Calculations on trigonal CAS2 (CaAl₂Si₂O₈) (P3̄c1) with r2SCAN meta-GGA yield a mass density of 2.77 g/cc, a formation energy ΔE_cp relative to the most competing phases of 1 meV atom⁻¹ and a cohesive energy (E_coh) of 6.43 eV atom⁻¹. In the lab, CaAl2Si2O8 (anorthite, P-1) shows a density of 2.8 g/cm³.

With HSE06 hybrid DFT, we obtain for tetragonal bismuth copper oxyselenide (BiCuOSe) (P4/nmm) a K_HSE06 of 86 GPa, a HSE06 shear modulus G of 37 GPa and a Young's modulus E from the HSE06 hybrid functional of 97 GPa. Experiment gives it a bulk modulus of 83 GPa (powder, synchrotron XRD in diamond anvil cell) and a Young's modulus of 76.5 GPa (tetragonal, ZrSiCuAs type).

With r2SCAN meta-GGA, we obtain for cubic GaCr₂Te₄ (Fd3̄m) a bulk modulus B of 52 GPa.

With r2SCAN meta-GGA, we obtain for the (11-20) surface of FeAl3N4 (P63mc) a surface energy of 2.19 J/m2.

Calculations on cubic Zn₃Sb₂Se₆ (I4̄3m) (temperature: 900, bands: hse06, carriers: electrons, doping: 19) with perturbation theory (r2SCAN) yield an ε_inf specified in the AMSET settings of 6.3.

Calculations on Co5Si9P (P-1) with r2SCAN meta-GGA yield a magnetic moment of 0.00 μB per atom.

Calculations on orthorhombic Cu₂SiO₃ (Cmc2₁) with r2SCAN meta-GGA yield a mass density of 4.72 g/cc, a formation energy ΔE_cp relative to the most competing phases of 149 meV atom⁻¹ and a cohesive energy (E_coh) of 5.11 eV atom⁻¹.

With HSE06 hybrid DFT, we obtain for rhombohedral thallium bismuth selenide (TlBiSe₂) (R3̄m) an assured N_v*K* for holes (HSE06) of 0.8, an assured valence-band density of states effective mass at the HSE06 level of 0.16 mₑ, a HSE06 Fermi surface complexity factor for electrons of 0.8, a HSE06 electron effective mass along the lightest direction of 0.14 mₑ, an effective mass m* of electrons along the axis of largest mass from the HSE06 hybrid functional of 0.16 mₑ and a minimum vertical separation between the two lowest conduction bands near the CBM (HSE06) of 1.54 eV.

With r2SCAN meta-GGA, we obtain for the (101) surface of tetragonal Mg₂Al₃Si₅ (P4/mmm) a surface energy of 0.69 J/m2.

Calculations on the (021) surface of TaW2B (Cmcm) with r2SCAN meta-GGA yield a surface energy of 3.34 J/m2.

With r2SCAN meta-GGA, we obtain for Zr2MoTc3 (P63/mmc) a magnetic moment of 0.00 μB per atom.

Calculations on trigonal AlSiP (P3m1) with r2SCAN+rVV10 yield a heat of formation of -0.45 eV atom⁻¹.

Calculations on BaWO3F2 (P21) with r2SCAN meta-GGA yield a magnetic moment of 0.00 μB per atom.

With r2SCAN meta-GGA, we obtain for the (131) surface of orthorhombic CsMgZnBiSe (C222₁) a surface energy of 0.28 J/m2.

With r2SCAN meta-GGA, we obtain for BeAl2GeAs4 (I-42m) a shear modulus of 50 GPa and a modulus of elasticity of 123 GPa.

With r2SCAN meta-GGA, we obtain for the (110) surface of orthorhombic Mg₂AsN₃ (Cmc2₁) a surface energy of 1.68 J/m2.